{"formula": "MgY2ScAs", "sg": "P4/mmm", "xc": "r2SCAN meta-GGA", "softest optical mode frequency at q = 0 (negative if unstable) [cm⁻¹]": 75.65}
{"formula": "Sn3NO4F3", "sg": "R3, rhombohedral", "case": "under an applied pressure of 10 GPa", "xc": "DFT-LDA", "atomic volume [A^3/atom]": 12.4}
{"formula": "Lu3ScC2Cl4", "sg": "Pm, monoclinic", "xc": "SevenNet-l3i5+D3(BJ) (machine-learned potential)", "Voigt–Reuss–Hill shear modulus [GPa]": 21.09, "E_Hill [GPa]": 53.61, "Γ-point frequency of the computational cell's topmost phonon branch [cm⁻¹]": 562.4, "Lu2CCl2–Sc2CCl2 mixing energy (R-3m endmembers as reference) [meV per atom]": 0.008, "Poisson's ratio (Voigt–Reuss–Hill average)": 0.271}
{"formula": "aluminum chloride (AlCl3)", "sg": "R-3, rhombohedral", "case": "under an applied pressure of 6 GPa", "xc": "vdW-DF2", "atomic volume [A^3/atom]": 19.9, "expt.": "AlCl3 (C2/m) at ambient pressure: volume = 22.09 Å³/atom (diffraction)"}